Simulation summary

Crystal, Space group, Case, Theory, Remark, Result, experiment
Hf2Ti2SnS10, C2/m, +0.8% biaxial strain in the (100) plane, r²SCAN+D3(BJ), -, a 21.79 Å; cell parameter along the b axis 3.576 Å; c-axis length 8.537 Å; D_calc 4.604 g cm⁻³; nearest-neighbor distance averaged over all atoms 2.464 Å; shortest Ti–neighbor distance in the first coordination shell 2.391 Å, -
Ti2NbCo4Ge4, No. 71, -0.75% equibiaxial strain in (010), r2SCAN, -, a 3.662 Å; cell parameter along the b axis 6.539 Å; c-axis length 12.31 Å; D_calc 8.053 g cm⁻³; nearest-neighbor distance averaged over all atoms 2.390 Å; shortest Ti–neighbor distance in the first coordination shell 2.654 Å, -
C6H4N2S4, No. 14, -, rVV10, doubtful, a 5.648 Å; c-axis length 11.77 Å, -
RbMg4Sb3, No. 123, -, HSE06, -, a 4.713 Å; c-axis length 11.31 Å; D_calc 3.621 g cm⁻³; nearest-neighbor distance averaged over all atoms 2.991 Å; shortest Sb–neighbor distance in the first coordination shell 2.818 Å; distance from Sb to its farthest first-shell neighbor 2.982 Å, -
KAgHgS2, No. 12, +3% equibiaxial strain in (010), HSE06, -, a 16.31 Å; cell parameter along the b axis 4.126 Å; c-axis length 9.148 Å; D_calc 4.658 g cm⁻³; nearest-neighbor distance averaged over all atoms 2.626 Å; shortest Hg–neighbor distance in the first coordination shell 2.431 Å, -
In3Ga4SbAs6, No. 8, -2% equibiaxial strain in (001), r2SCAN, -, a 17.96 Å; cell parameter along the b axis 4.094 Å; c-axis length 10.29 Å; D_calc 5.621 g cm⁻³; nearest-neighbor distance averaged over all atoms 2.496 Å; shortest Ga–neighbor distance in the first coordination shell 2.444 Å, -
Gd2CoAl4Ge2, No. 139, -, PBEsol, -, a 4.103 Å; c-axis length 19.44 Å; D_calc 6.357 g cm⁻³; nearest-neighbor distance averaged over all atoms 2.613 Å, "a = 4.139, c = 19.543 Å (295 K, powder X-ray diffraction)"
NaScPb2O6, No. 146, -, PBEsol, -, a 5.598 Å; c-axis length 14.75 Å; D_calc 7.197 g cm⁻³; nearest-neighbor distance averaged over all atoms 2.135 Å, -
Sc2Ir4SnGe, P4/nmm, -, r2SCAN, -, a 4.218 Å; c-axis length 14.23 Å; D_calc 13.77 g cm⁻³; nearest-neighbor distance averaged over all atoms 2.737 Å, -
CaGe2P2, No. 166, +0.8% equibiaxial strain in (0001), r2SCAN, -, a 3.851 Å; c-axis length 24.44 Å; D_calc 3.925 g cm⁻³; nearest-neighbor distance averaged over all atoms 2.591 Å; shortest Ca–neighbor distance in the first coordination shell 2.916 Å; distance from Ca to its farthest first-shell neighbor 2.916 Å, -
CuAgC4N6, No. 38, -, r²SCAN+rVV10, -, a 31.75 Å; cell parameter along the b axis 3.363 Å; c-axis length 5.815 Å; D_calc 3.247 g cm⁻³; nearest-neighbor distance averaged over all atoms 1.314 Å, -
Pt2GaSi, No. 11, -, PBEsol, -, a 5.576 Å; cell parameter along the b axis 3.518 Å; c-axis length 6.224 Å; D_calc 13.28 g cm⁻³; nearest-neighbor distance averaged over all atoms 2.445 Å; cell angle beta (conventional cell) 90.23 deg, -
Ag2CdSiS2Se2, No. 5, -0.8% equibiaxial strain in (001), HSE06, -, a 13.01 Å; cell parameter along the b axis 5.637 Å; c-axis length 5.740 Å; D_calc 5.024 g cm⁻³; nearest-neighbor distance averaged over all atoms 2.328 Å; shortest Cd–neighbor distance in the first coordination shell 2.590 Å, -
alpha-perfluoromethane, -, -, HSE06+D3, doubtful: two programs disagree under rVV10, a 8.515 Å; cell parameter along the b axis 4.303 Å; c-axis length 8.531 Å, "a = 8.435, b = 4.32, c = 8.48 Å (diffraction, on the paper's own axes)"
MnFe8Pd2Ni, No. 25, -1.2% uniaxial strain parallel to [001], PBEsol, doubtful, a 3.580 Å; cell parameter along the b axis 3.638 Å; c-axis length 10.66 Å; D_calc 9.248 g cm⁻³; nearest-neighbor distance averaged over all atoms 2.485 Å; shortest Pd–neighbor distance in the first coordination shell 2.537 Å, -
zinc monoselenide (ZnSe), No. 166, -, r²SCAN+D3(BJ), -, a 4.015 Å; c-axis length 21.31 Å; D_calc 4.834 g cm⁻³; nearest-neighbor distance averaged over all atoms 2.434 Å; minimum nearest-neighbour distance for Zn 2.434 Å, "ZnSe (cubic, F-43m): density 5.262 g/cm³ (single crystal, 298 K)"
NbMo2Pt2Al4, No. 21, at 4 GPa, r2SCAN, -, a 4.718 Å; cell parameter along the b axis 8.425 Å; c-axis length 6.896 Å; D_calc 9.485 g cm⁻³; nearest-neighbor distance averaged over all atoms 2.621 Å; average Mo-site bond length (10 nearest neighbors) 2.724 Å, -
AgTlMnTe2, F222, at 2 GPa, HSE06, -, a 6.141 Å; cell parameter along the b axis 6.139 Å; c-axis length 14.81 Å; D_calc 7.404 g cm⁻³; nearest-neighbor distance averaged over all atoms 2.968 Å; shortest Te–neighbor distance in the first coordination shell 2.804 Å, -
Zr2N2O, No. 12, +3% equibiaxial strain in (100), r2SCAN, -, a 13.18 Å; cell parameter along the b axis 3.396 Å; c-axis length 8.485 Å; D_calc 6.029 g cm⁻³; nearest-neighbor distance averaged over all atoms 2.148 Å; shortest O–neighbor distance in the first coordination shell 2.184 Å, -
YAu2GaAl, No. 129, -1.6% equibiaxial strain in (001), r2SCAN, -, a 4.209 Å; c-axis length 10.88 Å; D_calc 9.980 g cm⁻³; nearest-neighbor distance averaged over all atoms 2.660 Å; shortest Y–neighbor distance in the first coordination shell 3.195 Å; distance from Y to its farthest first-shell neighbor 3.482 Å, -
ordered In1.5Al0.5NP, No. 25, -, r2SCAN, -, a 3.692 Å; cell parameter along the b axis 7.654 Å; c-axis length 5.292 Å; D_calc 5.124 g cm⁻³; nearest-neighbor distance averaged over all atoms 2.193 Å, -
Ti3MoC3N, No. 160, -1.5% equibiaxial strain in (10-10), r2SCAN, -, a 3.052 Å; c-axis length 29.46 Å; D_calc 6.144 g cm⁻³; nearest-neighbor distance averaged over all atoms 2.122 Å; shortest C–neighbor distance in the first coordination shell 2.102 Å; distance from C to its farthest first-shell neighbor 2.166 Å, -
ZrMo2SnSe8, No. 10, at 2 GPa, r²SCAN+rVV10, -, a 6.216 Å; cell parameter along the b axis 3.572 Å; c-axis length 11.98 Å; D_calc 6.454 g cm⁻³; nearest-neighbor distance averaged over all atoms 2.612 Å; shortest Mo–neighbor distance in the first coordination shell 2.575 Å, -
MgZn3O4, Pm, +1.5% uniaxial strain along [001], PBEsol, -, a 5.169 Å; cell parameter along the b axis 3.236 Å; c-axis length 5.694 Å; D_calc 4.960 g cm⁻³; nearest-neighbor distance averaged over all atoms 1.974 Å; shortest O–neighbor distance in the first coordination shell 1.963 Å, -